First-principles data

According to GFN1-xTB (tight binding), SnGeSi (space group P3m1, #156) (+1.2% uniaxial strain along [0001]) has an atomic volume of 26.3 A^3/atom.
According to DFT-PBE, ordered Ga0.5Al0.5P (space group P3m1, #156) (at 1.5 GPa) has an atomic volume of 20.5 A^3/atom.
At the DFT-PBEsol level, TiBe3 (space group R-3m, #166) shows an atomic volume of 10.0 A^3/atom.
According to DFT-PBE, WInAl5O12 (space group P1, #1) has an atomic volume of 10.0 A^3/atom.
At the DFT-PBE level, Al2Co3C (space group P4_332, #212) shows an atomic volume of 10.4 A^3/atom.
According to PET-MAD-S 1.6+D3(BJ) (machine-learned potential), In3GaAl2N6 (space group P3m1) has an atomic volume of 13.0 A^3/atom.
According to DFT-PBE, GeSb2Se2Te2 (space group Imm2) (at 2 GPa) has an atomic volume of 29.5 A^3/atom.
According to PET-MAD-S 1.6 (machine-learned potential), Mo2Zr2C3Si (space group P6_3mc, #186) (-0.75% uniaxial strain along [1-100]) has an atomic volume of 12.9 A^3/atom.
At the DFT-PBEsol level, Ta2S5 (space group I4/mmm, #139) (at 3 GPa) shows an atomic volume of 31.7 A^3/atom.
According to DFT-r2SCAN, IrSrBaO4 (space group I4mm, #107) (+2.4% biaxial strain in the (001) plane) has an atomic volume of 15.2 A^3/atom.
According to DFT-PBEsol, tantalum tetratelluride (TaTe4) (space group P4/mcc, #124) has an atomic volume of 29.4 A^3/atom. When TaTe4 (P4cc) is measured, the volume is 28.89 Å³/atom (diffraction).
According to PET-MAD-S 1.6 (machine-learned potential), Si4GeC3 (space group P-43m, #215) has an atomic volume of 12.5 A^3/atom.
According to DFT-PBE, Cs3As (space group Fm-3m) has an atomic volume of 45.6 A^3/atom. Experimentally, Cs3As (P63cm) has a volume of 46.77 Å³/atom (293 K, diffraction).
At the PET-MAD-S 1.6 (machine-learned potential) level, Hf2SrBaO6 (space group P4/mmm, #123) shows an atomic volume of 14.2 A^3/atom.
According to DFT-PBEsol, Co7Cu (space group C2/m) has an atomic volume of 10.6 A^3/atom.
According to SevenNet-0 (machine-learned potential), TiCdH3F3 (space group Pmmm, #47) (+2.4% uniaxial strain along [010]) has an atomic volume of 18.4 A^3/atom.
At the MACE-MPA-0 (machine-learned potential) level, Sn2Pb2S2TeSe (space group Pmm2, #25) shows an atomic volume of 30.1 A^3/atom.
According to PBE+D3(BJ), gallium(III) selenide (Ga2Se3) (space group R-3m, #166) has an atomic volume of 21.2 A^3/atom. As measured, Ga2Se3 (Cc) has a volume of 24.56 Å³/atom (diffraction).
At the DFT-PBEsol level, CdLi3 (space group Fm-3m, #225) (-1.5% uniaxial strain along [111]) shows an atomic volume of 17.5 A^3/atom.
At the SCAN level, ordered Si0.5Ge2.5N4 (space group Pm, #6) shows an atomic volume of 12.2 A^3/atom.
At the SevenNet-0 (machine-learned potential) level, YSc2N3 (space group Immm, #71) shows an atomic volume of 12.6 A^3/atom.
According to DFT-PBE, Ga3Au (space group Pm-3n, #223) (at 5 GPa) has an atomic volume of 17.4 A^3/atom.
According to DFT-PBEsol, In2SrAs2 (space group P6_3/mmc, #194) (-2.4% uniaxial strain along [11-20]) has an atomic volume of 27.6 A^3/atom.
At the PBE+D3(BJ) level, AlB7N8 (space group Fmm2) shows an atomic volume of 9.4 A^3/atom.